FeH(OH)F2·H2O (C2/m) (species: H2, start: crystal) was studied in r2SCAN+rVV10 (remark: the crystal is unstable), where its energy cost of H2 loss equals -1.04 eV per molecule.

H6MnNiO6 (P1) was studied in r2SCAN+U+rVV10, where its calculated Eg^dir equals 2.56 eV.

AuLuSe2 (P2/c) was studied in r2SCAN+rVV10, where its crystal density equals 8.85 g/cm3, its formation energy with respect to competing phases equals 100 meV per atom and its atomisation energy per atom equals 4.68 eV atom⁻¹.

CrLuO4 (I41/amd) was studied in r2SCAN+U, where its E_f equals -2.75 eV atom⁻¹.

CaV(BO3)2 (P-1) was studied in DFT (r2SCAN) (remark: the magnetic order is undecided), where its maximum local magnetic moment equals 0.81 μB, its net magnetization equals 0.11 T and its ferromagnetic stabilization energy relative to the lowest competing magnetic order equals 0.0 meV per magnetic atom.

Within DFT (PBE), CdCuF4 (I4/mcm) is found to have a magnetic moment of 0.00 μ_B/atom.

N2NaSb (I41/amd) was studied in DFT (r2SCAN), where its E_f equals 0.22 eV atom⁻¹.

Au2TeS2 (P2/c) was studied in r2SCAN+rVV10, where its magnetic moment equals 0.00 μ_B/atom.

H4Na3Rh (I4/mmm) was studied in hybrid DFT (HSE06), where its calculated VBM–CBM gap equals 1.51 eV.

Within hybrid DFT (HSE06), Ba2Bi2O5 (P21/m) is found to have a calculated VBM–CBM gap of 3.26 eV.

NaPtZn2 (Fm-3m) was studied in DFT (r2SCAN), where its magnetic moment equals 0.00 μ_B/atom.

AuF5Fe (P-1) was studied in r2SCAN+U, where its E_f equals -1.91 eV atom⁻¹.

B2C6Ca (P6/mmm) was studied in DFT (r2SCAN), where its cell volume per atom equals 11.5 Å3/atom.

Within hybrid DFT (HSE06), O3SbTl (Fd-3m) is found to have a calculated Eg^dir of 1.36 eV.

Within PBEsol+DMFT at 600 K with a fixed double counting, paramagnetic, As2CaFeNi (I-4m2) (double counting: fixed, kelvin: 600) is found to have a calculated paramagnetic-phase band gap from dynamical mean-field theory of 0.0 eV, a largest dynamically screened local magnetic moment along a single axis in the paramagnetic phase (DMFT) of 1.4 μB and a maximum DMFT instantaneous local moment √⟨m_z²⟩ of 2.12 μB.

Within PBEsol+DMFT at 600 K, B2MnO4 (I-4) (double counting: following, kelvin: 600) is found to have a minimum of the magnetic-ion character at the VBM and at the CBM (DMFT, 0 if gapless or if the gap is set by a wide band) of 61 % and a mean long-time local moment on manganese in dynamical mean-field theory of 4.9 μB.

Ir2O9Rb2Sr2 (P-3m1) was studied in DFT (r2SCAN), where its cell volume per atom equals 14.5 Å3/atom.

Within r2SCAN+U+rVV10, Cl3MgSeTi (P3m1) (remark: the magnetic order is undecided) is found to have a maximum local magnetic moment of 0.87 μB, a net magnetization of 0.09 T and a ferromagnetic stabilization energy relative to the lowest competing magnetic order of 0.0 meV per magnetic atom.

Within r2SCAN+U, FeSc2AlO6 (P-6m2) is found to have a maximum local magnetic moment of 3.79 μB, a net magnetization of 0.00 T and a ferromagnetic stabilization energy relative to the lowest competing magnetic order of -239 meV per magnetic atom.

AsFe2O5 (C2/c) was studied in r2SCAN+U, where its crystal density equals 4.60 g/cm3 and its formation energy with respect to competing phases equals 29 meV per atom.

Within rev-vdW-DF2, Br3HS2 (P1) is found to have a cell volume per atom of 27.9 Å3/atom.

In experiments on AgCrSe2 (hexagonal delafossite-type, polar R3m), the ordered moment is 2.53 μB (for Cr, 1.5 K, neutron powder diffraction) and the saturation moment per atom is 0.7 μB (single crystal, in a saturating field, pulsed-field magnetization). Within DFT (PBE), AgCrSe2 (silver chromium diselenide) (Fd-3m) is found to have a maximum local magnetic moment of 2.96 μB, a net magnetization of 0.44 T, a spin polarization ratio at the Fermi energy (absolute value) of 95 % and a ferromagnetic stabilization energy relative to the lowest competing magnetic order of 15 meV per magnetic atom.

BeCO3 (beryllium carbonate) (P3121) (gap: G0W0) was studied in the Bethe-Salpeter equation (on r2SCAN's bands), where its BSE binding energy of the lowest singlet exciton equals 3.297 eV, its E(first bright exciton) − E(S1) equals 1389 meV, its total oscillator strength of the lowest bright exciton equals 0.26 per nm³, its oscillator strength f of the lowest-energy bright exciton, maximized over light polarization equals 0.8 per nm³ and its E(S1) − E(T1) equals 328.5 meV.

K3W2Cl9 (potassium enneachloroditungstate(III)) (R3) was studied in r2SCAN+U, where its maximum local magnetic moment equals 1.80 μB, its net magnetization equals 0.00 T and its ferromagnetic stabilization energy relative to the lowest competing magnetic order equals -352 meV per magnetic atom.